Simulation summary

Compound & Space group & Case & Method & Calculated E_gap [eV] & observed \\
\hline
BaSrNF & R3m, no. 160 & - & DFT (r2SCAN) & 1.80 & - \\
MgTa2S4 & Pmma, no. 51 & - & hybrid DFT (HSE06) & 0.59 & - \\
LiBeBO3 & P-6c2, no. 188 & - & hybrid DFT (HSE06) & 6.61 & - \\
In2TeS & Pm, no. 6 & - & hybrid DFT (HSE06) & 1.24 & - \\
Na2AgSb & Cmcm, no. 63 & - & r²SCAN+rVV10 & 0.83 & - \\
CsBSe3 & P21/c, no. 14 & - & r²SCAN+rVV10 & 1.96 & - \\
Tl2TeBr6 & Fm-3m & - & G0W0 with spin-orbit coupling & 2.91 & Tl2TeBr6 (P4/mnc): optical gap = 2.06 eV (optical) \\
CrSbS & P213 & - & r²SCAN+rVV10 & 0.92 & - \\
PON & Cc, no. 9 & - & hybrid DFT (HSE06) & 6.73 & - \\
Co2TeO6 & P-31c, no. 163 & - & r²SCAN+U & 0.74 & - \\
KLiLu2Te4 & R-3m, no. 166 & - & hybrid DFT (HSE06) & 1.83 & - \\
Co5(PO4)3 & C2 & - & DFT (r2SCAN) & 0.00 & - \\
Sr2Cu3O4Cl2 & I4/mmm, no. 139 & - & DFT (r2SCAN) & 0.17 & - \\
Cs2H17 & Pmm2, no. 25 & - & hybrid DFT (HSE06) & 3.40 & - \\
NaAu2P & I41/amd, no. 141 & - & hybrid DFT (HSE06) & 1.24 & - \\
NbTe2 & P-3m1 & - & r²SCAN+D4 & 0.00 & NbTe2 (phase not stated): band gap = 0 eV (metallic, no gap) \\
Cs2CrO4 & Cmcm, no. 63 & non-spin-polarized & DFT-PBE & 2.98 & - \\
KAuTe & P63/mmc, no. 194 & - & hybrid DFT (HSE06) & 0.00 & - \\
NaCa3ZrSe5 & P-1 & - & r²SCAN+rVV10 & 0.00 & - \\
CsAu3Se2 & P-3m1 & - & hybrid DFT (HSE06) & 2.45 & - \\
KPd2F5 & Imma, no. 74 & - & DFT (r2SCAN) & 0.86 & - \\
NH4HPCl3 & C2/m, no. 12 & - & r²SCAN+D4 & 3.73 & - \\
NaVWO6 & P-1, no. 2 & - & hybrid DFT (HSE06) & 4.45 & - \\
BaAl2O(BO3)2 & Cm, no. 8 & - & DFT (r2SCAN) & 5.26 & BaAl2O(BO3)2 (R32): optical gap = 6.19 eV \\